First-principles data

CdSnF6 [R-3] by DFT-LDA (remark: doubtful: it relaxed to a cell whose proportions differ from the given one's by over 8%) => theoretical smallest direct gap 3.617 eV
orthorhombic Pb₃GeSn₂ [Imm2] by MACE-MPA-0 (machine-learned potential) => ΔHf 0.22 eV atom⁻¹
MgZn [P-6m2] by DFT-LDA (remark: doubtful: it includes the strain energy of another functional's geometry) => energy relative to the P63/mmc phase 91.58 meV per atom
hexagonal Ge₃Hf₃N₈ [P6̄] by DFT-LDA (remark: doubtful: it includes the strain energy of another functional's geometry) => ΔHf -1.15 eV atom⁻¹
Ti [P6/mmm] by CHGNet 0.3.0 (machine-learned potential) => Debye temperature from elastic constants 118.4 K [experiment: Ti (phase not stated): Debye temperature 420 K (low temperature limit)]
trigonal WHfN₂ [P3̄m1] by DFT (PBEsol) => DOS near EF (about ±0.2 eV) 0.219 states/eV per atom, average Fermi velocity 4.111 10⁵ m/s
CrCoS₂Cl₂, two-dimensional structure by DFT (PBEsol) (remark: doubtful) => workfunction 5.85 eV
monoclinic ordered W₀.₅Mo₀.₅Si₂ [C2/m] by DFT (PBEsol) => DOS near EF (about ±0.2 eV) 0.085 states/eV per atom
PbSe2O5 [P21/c] by DFT (r2SCAN) => hole eff. mass (directional harmonic avg.) 1.525 mₑ
monoclinic Co₃PtGe₄ [Pm] by DFT (PBE) (remark: doubtful) => DOS near EF (about ±0.2 eV) 0.521 states/eV per atom
trigonal Al₂ErGe₂ [P3̄m1] by DFT (r2SCAN) => DOS near EF (about ±0.2 eV) 0.965 states/eV per atom, spin polarization P close to the Fermi level -82.47 %, maximum atom-resolved spin moment 2.475 μB
WMoSe3Te [P3m1], -1.5% uniaxial strain along [11-20] by rev-vdW-DF2 => average volume per atom 21.5 Å³ per atom
monoclinic Cu₂PtNiCo₄ [P2/m] by DFT-LDA => DOS near EF (about ±0.2 eV) 1.201 states/eV per atom, spin polarization P close to the Fermi level -65.02 %, maximum atom-resolved spin moment 1.578 μB
monoclinic Ga₆Se₇ [P2₁/m] by AM05 (remark: doubtful: it includes the strain energy of another functional's geometry) => ΔHf -0.42 eV atom⁻¹
trigonal Sn₄CuPd₃ [P3̄m1] by DFT (PBE) => average volume per atom 20.4 Å³ per atom
titanium(IV) oxide-B, (001) in-plane biaxial strain of +3% by DFT-LDA => theoretical bandgap 2.72 eV [experiment: unstrained TiO2 (bronze, TiO2(B), C2/m): band gap 3.15 eV]
trigonal ordered In₀.₅Sc₀.₅N [P3m1] by PET-OMat-S (machine-learned potential) => Voigt–Reuss–Hill shear modulus 45.17 GPa, isotropic Young's modulus in the Voigt–Reuss–Hill (VRH) scheme 120.6 GPa, c11 201.1 GPa, c12 102.8 GPa, c13 100.5 GPa, c33 126.2 GPa
w-boron nitride by DFT-LDA => one-third of the trace of the high-frequency dielectric tensor 4.593, directionally averaged long-wavelength refractive index 2.143, ne − no 0.036 [experiment: BN (4-coordinated): refractive index 2.117 (at 589 nm); BN (F-43m): electronic permittivity 4.46; BN (hexagonal layered (hBN), P63/mmc): size of the birefringence 0.9 (single crystal, at 250 nm, optically negative, imaging spectroscopic ellipsometry)]
trigonal SnZrSSe₃ [P3m1], (0001) in-plane biaxial strain of +1% by PBE+D3(BJ) => total energy per atom referenced to zero strain 1.979 meV per atom, average in-plane stress (σxx + σyy)/2 (tensile > 0) 1.306 GPa
rhombohedral Ga₂SnCdLi₂ [R3m] by DFT (PBEsol) => average volume per atom 20.6 Å³ per atom
hexagonal Sc₄GeAlC₂ [P6̄m2], uniaxial strain ε = -3% along [0001] by DFT (PBE) => theoretical bandgap 0.00 eV
cubic TiYO₃ [Pm3̄m], keeping the YAlO₃ lattice by LDA (VWN) => DOS near EF (about ±0.2 eV) 0.300 states/eV per atom
hexagonal iron monogermanide [P6/mmm] by CHGNet 0.3.0 (machine-learned potential) => average volume per atom 14.4 Å³ per atom [experiment: FeGe (P213): volume 12.89 Å³/atom (diffraction)]
L21 InAg₂La by vdW-DF-C09 => average volume per atom 22.6 Å³ per atom [experiment: volume 22.90 Å³/atom (diffraction)]